First-principles data

Formula, Symmetry, System, Theory, Remark, Result, expt.
Ga4P3Sb, Amm2, -, MN15, -, calculated band gap 2.41 eV, -
TaAlPt₄ intermetallic, No. 216, -, PBEsol, without LO-TO splitting, top optical phonon 308 cm-1, -
Pb₂Si₃Ge₅, No. 160, -, LDA, -, energy of formation 0.17 eV/atom, -
potassium rubidium yttrium iodide (KRb₂YI₆), No. 148, -, HSE06, -, volume 50.2 Å³/atom, -
Rb3KI8, Cm, -, r2SCAN, -, bulk modulus 9 GPa, -
Pb7STe6, R-3m, -, HSE06, -, calculated smallest direct gap 1.061 eV, -
AlIn₂P₂As, No. 156, +0.5% biaxial strain in the (0001) plane, GFN1-xTB (tight binding), -, "energy relative to the unstrained cell 0.432 meV/atom; mean in-plane stress, positive in tension 0.488 GPa", -
AuBiS2, R-3m, -1.5% biaxial strain in the (0001) plane, PET-OMat-S (machine-learned potential), -, lowest optical phonon at the zone centre (negative if imaginary) 40.76 cm⁻¹, -
Ru₃PtNi₂ intermetallic, No. 156, -, PET-OMat-S (machine-learned potential), -, elastic constant C44 79.11 GPa; Poisson's ratio (Hill average) 0.311; longitudinal speed of sound in a polycrystal 5.497 km/s; transverse speed of sound in a polycrystal 2.881 km/s; elastic Debye temperature 405.0 K, -
potassium gold carbide (KAuC₂), No. 131, +1.2% biaxial strain in the (001) plane, EV93, -, mean electronic relative permittivity 3.747; long-wavelength refractive index (mean over directions) 1.936; birefringence (extraordinary less ordinary index) -0.336, -
TiFeCoSi, F-43m, -, BLYP, -, density of states within about 0.2 eV of the Fermi level 0.492 states/eV per atom; mean Fermi velocity 2.218 10⁵ m/s; spin polarisation near the Fermi level 96.82 %; largest spin moment on one atom 0.601 μB, -
Ti3Ru2Ga, P4/mmm, on the lattice of Ti3Fe2Ga, MS-B86bl, -, calculated band gap 0.00 eV, -
LaGe2NbO8, I-4m2, -, PBEsol, without LO-TO splitting, top optical phonon 859 cm-1, -
Zn₂SSe, No. 122, +1% biaxial strain in the (110) plane, r2SCAN-L, -, volume 21.5 Å³/atom, -
GaBiTeO₆, No. 149, -, PBEsol, -, energy of formation -1.42 eV/atom, -
Ba2AgCuTe2F2, P-4m2, at 4 GPa, r2SCAN, -, volume 22.4 Å³/atom, -
Sr2Mn4PbGe3, Amm2, -, SOGGA, -, net moment 0.83 μB/atom, -
copper chromium gallium oxide (Cu₂CrGaO₄), No. 12, -, AM05, doubtful: it includes the strain energy of another functional's geometry, energy of formation -1.39 eV/atom, -
MgRhCu₂ intermetallic, No. 139, -, SG4, -, energy of formation -0.09 eV/atom, -
SbNS, No. 14, -, CAM-B3LYP, -, calculated band gap 4.38 eV, -
nickel iron sulfide (NiFeS₂), No. 115, -, HSE06, doubtful: it includes the strain energy of another functional's geometry, energy of formation -0.55 eV/atom, -
NaSbTe₂, No. 99, -, B3LYP, doubtful, calculated band gap 0.74 eV, "NaSbTe2 (alloy, Fm-3m): band gap 0.47 eV"
Sr₂CuZn intermetallic, No. 160, "+3.6% uniaxial strain along [11-20], other dimensions held", r2SCAN+SOC, -, calculated band gap 0.00 eV, -
platinum lithium silver antimonide (PtLiAgSb), No. 216, on the lattice of PtPdAgSb, r2SCAN, -, lowest optical phonon at the zone centre (negative if imaginary) 92.29 cm⁻¹, -
TiTa2B4, Immm, -, HSE06, -, volume 10.0 Å³/atom, -
Ir₄P₄Te₃S, No. 146, +1.5% biaxial strain in the (0001) plane, r2SCAN, -, lowest optical phonon at the zone centre (negative if imaginary) 99.95 cm⁻¹, -
titanium orthosilicate (TiSiO₄), No. 82, -, PBEsol, -, shear modulus (Hill average) 26.01 GPa; Young's modulus (Hill average) 72.24 GPa; elastic constant C11 147.9 GPa; elastic constant C12 79.14 GPa; elastic constant C13 97.19 GPa, -
HgAu₂SiS₄, No. 121, -, HSE06, -, energy of formation -0.24 eV/atom, -
Bi₂SnSe₂Te₂, No. 160, +0.8% biaxial strain in the (0001) plane, rVV10, -, volume 32.8 Å³/atom, -
ZrTaAl₄ intermetallic, No. 216, -, PET-MAD-S 1.6 (machine-learned potential), -, lowest optical phonon at the zone centre (negative if imaginary) 145.8 cm⁻¹, -
strontium copper arsenide (SrCuAs), No. 187, -, r2SCAN, -, volume 22.4 Å³/atom, -
monoclinic nickel diphosphide, -, -, r2SCAN, -, shear modulus (Hill average) 76.69 GPa; Young's modulus (Hill average) 189.8 GPa; Poisson's ratio (Hill average) 0.238; longitudinal speed of sound in a polycrystal 6.990 km/s; transverse speed of sound in a polycrystal 4.100 km/s, -